Calculations on an isolated sheet of Bi2O2BrI (P4mm, no. 99) (number of layers: 1) with PBEsol+D3(BJ) yield a hole effective mass (harmonic mean over directions) of 0.445 m0. With HSE06, we obtain for a neutral vacant gold site in YAuBi2 (P4/mmm, no. 123) (32-atom supercell) an electronic density of states near the Fermi level (within about 0.4 eV) of 0.410 states/eV per atom. Calculations on Ti2Sn (P63/mmc) with PBEsol yield an a-axis length of 4.692 Å and a c of 5.568 Å. In experiments on Ti2Sn (P63/mmc), a = 4.65 Å (hP6). With PBEsol, we obtain for the (110) surface plane of WMo2Cr (P4/mmm, no. 123) (d_slab = 4.3 Å) a surface energy σ of 3.10 J/m^2. With r²SCAN, we obtain for hexagonal Ti3Sn an a-axis length of 5.889 Å and a c of 4.750 Å. When Ti3Sn (P63/mmc) is measured, a = 5.916, c = 4.764 Å (D0_19, Ni3Sn type). Calculations on the (010) surface plane of AgGaSTe (Cc, no. 9) (d_slab = 4.2 Å) with r²SCAN+SOC (remark: doubtful: it includes the strain energy of another functional's geometry) yield a surface energy σ of 0.26 J/m^2. Calculations on HfZrTaNbSn2 (C2, no. 5) with PET-OMat-S (machine-learned potential) yield a Hill-averaged shear modulus G_H of 38.66 GPa, a VRH Young's modulus of 105.3 GPa, a mixing energy relative to HfZrNb2Sn2 and HfZrTa2Sn2 in the I4mm structure of -1.070 meV per atom, a Poisson's ratio ν_H in the Hill approximation of 0.362, an aggregate compressional wave velocity V_P of 4.189 km/s and a transverse sound velocity v_t of the polycrystalline aggregate of 1.950 km/s. Calculations on Hg substituting for In (14-fold site) in Ca4MgIn3 (R-3m) (1 in 12) with PBEsol yield an energy of substitution of -0.10 eV. With r²SCAN+D3(BJ), we obtain for potassium-site barium in K2Te3 (potassium tritelluride) (Pnma, no. 62) (1 out of 16) an energy of substitution of -1.46 eV. Calculations on Rh3Co4 (R3m, no. 160) with r²SCAN (remark: doubtful) yield an atomic volume of 12.4 A^3/atom. Calculations on MgYRh2SnSi (C2/m) with r²SCAN yield a ΔH_f of -0.84 eV atom⁻¹. Calculations on zirconium-site titanium (13-fold site) in Fe2Zr3Si4 (C2/m, no. 12) (1 out of 9) with r²SCAN yield an energy of substitution of 0.37 eV. Calculations on GdMnGe2O7 (Cmme) with PBEsol yield a largest on-site spin moment of 6.886 μ_B. With HSE06+D3(BJ), we obtain for a neutral interstitial lithium atom in ZrPt3S2Se6 (P3m1, no. 156) (36-atom supercell) an electronic density of states near the Fermi level (within about 0.4 eV) of 0.218 states/eV per atom. Calculations on the (010) surface plane of Ba2Bi2O2Te3 (C2/m, no. 12) (d_slab = 8.7 Å) with optPBE-vdW (remark: doubtful: it includes the strain energy of another functional's geometry) yield a surface energy σ of 0.54 J/m^2. With PBEsol, we obtain for a neutral iron-on-nickel antisite (14-fold site) in YFe4Ni8 (C2/m, no. 12) (26-atom cell, μ_i = μ_i(pure element)) (remark: doubtful: it relaxed to a cell whose proportions differ from the given one's by over 8%) an energy of formation of 0.00 eV. Calculations on cadmium-site antimony in Mg2CdZnSe4 (P3m1, no. 156) (1 out of 4) with PBEsol+SOC (remark: doubtful: the moment doesn't fit the electron count, so bands are partly filled on this k-mesh) yield a total magnetic moment per cell of 0.683 μ_B, a largest on-site spin moment of 0.181 μ_B and a largest magnitude of the atomic orbital moment μ_L of 0.001 μ_B. With LDA, we obtain for AlB2-type yttrium diboride an electronic density of states near the Fermi level (within about 0.4 eV) of 0.359 states/eV per atom. With GAM, we obtain for Ag2CuSnSe4 (I-4, no. 82) an electronic density of states near the Fermi level (within about 0.2 eV) of 0.676 states/eV per atom. Calculations on the neutral sulfur self-interstitial in Li2US3 (C2/m, no. 12) (36-atom supercell) with PBEsol yield a largest atomic shift in the host crystal of 0.738 Å. Calculations on the (101) surface plane of MgSc5Zn4 (P4/mmm, no. 123) (d_slab = 9.7 Å) with PBEsol yield a calculated bandgap energy of 0.00 eV. Calculations on Ca2AlBiO6 (P21/c, no. 14) with PBEsol yield a softest optical mode frequency at q = 0 (negative if unstable) of 92.05 1/cm. With LDA, we obtain for the (100) surface plane of TaRuCo2 (I4/mmm, no. 139) (d_slab = 3.7 Å) a net magnetic moment μ of 0.13 μB/atom. With r²SCAN, we obtain for boron-site copper in cubic boron phosphide (3.7% Cu-doped) an a-axis length of 4.556 Å, an average nearest-neighbor distance at the 4-coordinate dopant site of 2.134 Å and a per-atom volume change ΔV/V_0 of 1.602 %. Calculations on Mg3WO6 (R-3, no. 148) with PET-OMat-S (machine-learned potential) yield an elastic constant C44 of 73.37 GPa and a Poisson's ratio ν_H in the Hill approximation of 0.287. With PBEsol, we obtain for the (100) surface of Mn5Al (Cmmm) (3.9 Å film) (remark: doubtful) an electronic density of states near the Fermi level (within about 0.2 eV) of 1.112 states/eV per atom, a degree of spin polarisation around E_F of -0.77 % and a largest on-site spin moment of 2.132 μ_B. Calculations on phosphorus-site sulfur (site 2 of 3) in Y2RuNi3P4 (P-4m2, no. 115) (1 out of 16) with PBEsol yield an electronic density of states near the Fermi level (within about 0.4 eV) of 0.440 states/eV per atom. With HSE06, we obtain for Ni substituting for Pd in a sheet of FePd2O6 (1 in 8) a total magnetic moment per cell of 8 μ_B and a largest on-site spin moment of 2.080 μ_B. Calculations on sulfur-site phosphorus (site 3 of 4) in W2MoVS8 (Imm2, no. 44) (1 out of 16) with r²SCAN+D3(BJ) yield an electronic density of states near the Fermi level (within about 0.4 eV) of 0.390 states/eV per atom. With PET-MAD-S 1.6 (machine-learned potential), we obtain for a neutral vacant molybdenum site in TaMo4Si3 (C2/c, no. 15) (32-atom cell, μ_i = μ_i(pure element)) an energy of formation of 2.30 eV. Calculations on C3NH5Br (P-1) with PET-MAD-S 1.6+D3(BJ) (machine-learned potential) yield an atomic volume of 10.6 A^3/atom. In the lab, C3NH5Br (P-1) shows a volume of 10.66 Å³/atom (100 K, diffraction). With HSE06+D3(BJ), we obtain for an isolated sheet of SbP (antimony phosphide) (R3m, no. 160) (3 ML) (remark: doubtful) a vacuum work function of 3.79 eV.